SrCuSn<sub>2</sub>Si (No. 107) (lattice fixed to that of SrPtSn<sub>2</sub>Si) was studied in optB86b-vdW, where its computed band-gap energy equals 0.0 eV.
Within HSE06, WRe2O8 (P-3m1) is found to have a computed band-gap energy of 0.0 eV.
Within r2SCAN50, Sc<sub>4</sub>Ni<sub>3</sub>PtSb<sub>4</sub> (No. 215) is found to have a computed band-gap energy of 1.2 eV.
Cs<sub>2</sub>HgClBr<sub>3</sub> (No. 71) (biaxial ε<sub>∥</sub> = +0.5%, (100) plane) was studied in DD-r2SCANH, where its computed band-gap energy equals 3.4 eV.
cubic BAs (No. 216) was studied in LDA, where its computed band-gap energy equals 1.1 eV. As measured, it has a band gap of 1.82 eV (zincblende).
Within evGW0@r2SCAN, In<sub>4</sub>Al<sub>3</sub>PAs<sub>6</sub> (No. 160) is found to have a computed band-gap energy of 1.3 eV.
Within HSE06, HgCd<sub>2</sub>Te<sub>3</sub> (No. 31) is found to have a computed band-gap energy of 0.8 eV.
In3Ga4P6As (R3m) (+3% biaxial strain in the (0001) plane, other dimensions held) was studied in HSE06, where its computed band-gap energy equals 1.2 eV.
Within r2SCAN+D3(BJ), RhCuAl4 (P3m1) is found to have a computed band-gap energy of 0.0 eV.
ordered Sn<sub>0.4</sub>Si<sub>0.4</sub>Ge<sub>0.2</sub> (No. 8) was studied in PBEsol, where its computed band-gap energy equals 0.0 eV.
Al<sub>3</sub>BN<sub>2</sub>Sb<sub>2</sub> (No. 8) was studied in rSCAN, where its computed band-gap energy equals 0.0 eV.
Within vdW-DF3-opt1, TaPd (No. 129) (biaxial ε<sub>∥</sub> = +3%, (001) plane) is found to have a computed band-gap energy of 0.0 eV.
Within LDA, Ca4PbTe5 (I4/mmm) (at 2 GPa) is found to have a computed band-gap energy of 1.2 eV.
Within HSE06, SrMg<sub>3</sub>SnN<sub>4</sub> (No. 8) (biaxial ε<sub>∥</sub> = +1.5%, (001) plane) is found to have a computed band-gap energy of 2.1 eV.
CdMgPt<sub>2</sub>Al (No. 119) was studied in HSE06, where its computed band-gap energy equals 0.0 eV.
Y<sub>3</sub>RuZn<sub>2</sub> (No. 123) was studied in HISS, where its computed band-gap energy equals 0.0 eV.
Within HSE06, MgPb<sub>5</sub>SSe<sub>5</sub> (No. 10) (biaxial ε<sub>∥</sub> = +1.5%, (001) plane) is found to have a computed band-gap energy of 0.8 eV.
Within GLLB-SC, ordered Sc<sub>0.5</sub>Al<sub>0.5</sub>N (No. 160) (biaxial ε<sub>∥</sub> = +3%, (0001) plane) is found to have a computed band-gap energy of 5.2 eV.
Within HISS+SOC, MgLaAgGe<sub>2</sub> (No. 22) is found to have a computed band-gap energy of 0.0 eV.
HfIrGe (No. 187) was studied in rSCAN, where its computed band-gap energy equals 0.0 eV. Measurements on HfIrGe (Pnma) find a band gap of 0 eV (a metal, no gap).
Ge<sub>2</sub>TiCl<sub>8</sub> (No. 12) was studied in TASK, where its computed band-gap energy equals 1.8 eV.
MgSc2ZrN4 (I-42m) was studied in HSE06, where its computed band-gap energy equals 3.5 eV.
Rb2CuAuC4 (Pmmm) (at 1 GPa) was studied in HSE06, where its computed band-gap energy equals 2.9 eV.
PbCO<sub>2</sub>Cl (No. 12) (biaxial ε<sub>∥</sub> = -2%, (010) plane) was studied in MN15, where its computed band-gap energy equals 6.1 eV.